Computed values

Q: What does PBE+U give for BaV6O16 [No. 38]?
A: The magnetic moment is 0.00 μB/atom.

Task: estimate the DFT-PBE result for LiZr2S4 [No. 12].
Answer: density of states N(E) averaged over approximately EF ± 0.2 eV 0.337 states/eV per atom

Task: estimate the DFT-PBE result for IrAgCdSn [P21] (+0.8% biaxial strain in the (100) plane).
Answer: lattice parameter a 5.194 angstrom, cell parameter along the b axis 5.421 angstrom, lattice constant c 5.587 angstrom, crystal density 11.33 g cm⁻³, mean nearest-neighbour (NN) spacing 2.725 angstrom and distance from silver to the closest atom in its first coordination shell 2.742 angstrom

Task: estimate the DFT-r2SCAN result for AlN [P63mc] (on the lattice of NbN).
Answer: avg. NN distance at the Al site (4 neighbors) 2.056 angstrom

Task: estimate the PET-OMat-S (machine-learned potential) result for LiCuCl2 [No. 123].
Answer: ΔHf -0.86 eV per atom

Q: What does PBE+U give for Na3BiCr2O6 [No. 12]?
A: The lattice parameter a is 5.567 angstrom, the cell parameter along the b axis is 9.657 angstrom, the lattice constant c is 5.829 angstrom and the ∠(a, c) of the conventional cell is 108.7 degrees.

Task: estimate the MACE-MPA-0 (machine-learned potential) result for ScInTe2Se [P2/m].
Answer: minimum optical phonon frequency ω_min at the Γ point (imaginary modes negative) -43.91 cm-1

Q: What does DFT (LDA) give for γ-Nb4N3 [No. 139] (-1.6% (001) biaxial strain)?
A: The lattice parameter a is 4.252 angstrom, the lattice constant c is 8.570 angstrom, the crystal density is 8.868 g cm⁻³, the mean nearest-neighbour (NN) spacing is 2.126 angstrom, the distance from nitrogen to the closest atom in its first coordination shell is 2.126 angstrom and the first-shell N bond distance (max.) is 2.152 angstrom.
When unstrained Nb4N3 (γ, I4/mmm) is measured, a = 4.386, c = 8.683 Å. When unstrained NbN0.75 (alloy, tetragonal, I4/mmm) is measured, the density is 8.32 g/cm³ (300 K, 42.9 at.% N).

Q: What does DFT (LDA) give for ordered TaGe0.5Si1.5 [No. 5]?
A: The calculated Eg is 0.00 eV.
Experiment gives TaGe0.5Si1.5 (alloy) a band gap of 0 eV (metallic, no gap).

Task: estimate the DFT-r2SCAN result for BaAl2HfO6 [No. 155].
Answer: calculated Eg 3.61 eV

Task: estimate the PW91 result for high-temperature clinoenstatite (MgSiO3) [No. 15].
Answer: atomic volume 11.1 Å³/atom
Experiment gives MgSiO3 (Pbca) a volume of 10.39 Å³/atom (diffraction).

Task: estimate the PBE+U result for Na5FeF8 [No. 166].
Answer: magnetic moment 0.36 μB/atom

Task: estimate the DFT-PBE result for AuAg9InSn [P4mm] (+2% uniaxial strain along [001], other dimensions held).
Answer: density of states N(E) averaged over approximately EF ± 0.4 eV 0.303 states/eV per atom, elastic strain energy 2.881 meV/atom and uniaxial stress (tension positive) 2.046 GPa

Task: estimate the DFT-PBE result for HfZrO4 [P-4m2] (+2% uniaxial strain along [110]).
Answer: atomic volume 11.5 Å³/atom

Q: What does DFT (LDA) give for CaSrSn2O6 [P4/mmm] (at 12 GPa) (remark: doubtful)?
A: The calculated smallest direct gap is 3.676 eV.

Task: estimate the DFT-PBEsol result for LiCu7O4 [No. 10].
Answer: avg. NN distance at the Li site (2 neighbors) 1.794 angstrom

Task: estimate the DFT (LDA) result for Ca2Bi2Se5 [No. 164].
Answer: hole eff. mass (directional harmonic avg.) 0.243 m₀

Q: What does MACE-MPA-0 (machine-learned potential) give for ordered In0.6Ga0.4N [No. 166]?
A: The ΔHf is 0.18 eV per atom.

Task: estimate the SevenNet-0 (machine-learned potential) result for CsCl-type LuAu (+2% (001) biaxial strain).
Answer: elastic strain energy 4.036 meV/atom and half-trace of the in-plane stress tensor (compression negative) 1.527 GPa

Task: estimate the DFT-HSE06 result for Pb2FeTaO6 [No. 123] (remark: not the ground state).
Answer: largest local magnetic moment (spin contribution) 4.262 Bohr magnetons
In experiments on Pb2FeTaO6 (alloy, R3m), the ordered moment is 3.08 μB (for Fe, 10 K, neutron powder diffraction).

Q: What does PBE+D3(BJ) give for Mg2SbTe2 [P63/mmc]?
A: The atomic volume is 27.2 Å³/atom.

Task: estimate the DFT-r2SCAN result for Ru3Pd2Ge2Si3 [Cmmm] (at 1.5 GPa).
Answer: atomic volume 13.4 Å³/atom

Q: What does vdW-DF-cx give for Fe2Mn2Ni [No. 107] (remark: not the ground state)?
A: The calculated Eg is 0.00 eV.

Q: What does PET-OMat-S (machine-learned potential) give for MnSnTa2O8 [No. 12] (remark: without LO-TO splitting)?
A: The highest Γ-point phonon frequency is 899 cm-1.

Q: What does mBJ give for Pb2ZrSnO6 [No. 160]?
A: The electron effective mass is 0.39 m₀.

Task: estimate the DFT-PBE result for WPb2 [P6222].
Answer: crystal density 14.53 g cm⁻³, mean nearest-neighbour (NN) spacing 2.995 angstrom, lattice parameter a 5.572 angstrom, lattice constant c 7.628 angstrom and avg. NN distance at the Pb site (10 neighbors) 3.137 angstrom

Task: estimate the SevenNet-l3i5 (machine-learned potential) result for Cr2CoTl [Fm-3m].
Answer: Hill shear modulus 30.89 GPa, Young's modulus (Voigt–Reuss–Hill average) 86.79 GPa, c11 188.9 GPa, c12 133.9 GPa, c44 33.36 GPa and VRH Poisson's ratio 0.405

Task: estimate the SevenNet-0 (machine-learned potential) result for LaTiO2Te [P4/mmm] (remark: without LO-TO splitting).
Answer: highest Γ-point phonon frequency 344 cm-1

Q: What does PET-OMAD-S (machine-learned potential) give for α-TeO2 [P41212] (+1.5% biaxial strain in the (100) plane)?
A: The atomic volume is 14.6 Å³/atom.
When unstrained TeO2 (P41212) is measured, the volume is 14.70 Å³/atom (diffraction).

Task: estimate the DFT-PBEsol result for InS [No. 140] (remark: without LO-TO splitting).
Answer: highest Γ-point phonon frequency 334 cm-1
Measurements on InS (Pnnm) find a highest zone-centre phonon of 317.6 cm⁻¹ (single crystal, 300 K, Raman scattering).

Q: What does rev-vdW-DF2 give for ordered W0.5Mo0.5Te2 [No. 187] (-1.5% (0001) biaxial strain)?
A: The atomic volume is 24.8 Å³/atom.

Task: estimate the DFT-PBEsol result for face-centered cubic Co.
Answer: magnetic moment 1.58 μB/atom
As measured, it has a saturation moment per atom of 1.7 μB (close-packed cubic).